Simulation summary

Within PET-OMAD-S (machine-learned potential), BiO2 (I4_1/amd) is found to have a V/N of 17.4 A^3/atom. Experiment gives BiO2 (P21/m) a volume of 23.80 Å³/atom (298 K, diffraction).

Within HSE06 hybrid DFT, Nb4MoSi3C8 (P3m1) (-1.6% biaxial strain in the (0001) plane) is found to have an electronic density of states near the Fermi level (within about 0.4 eV) of 0.334 states/eV per atom.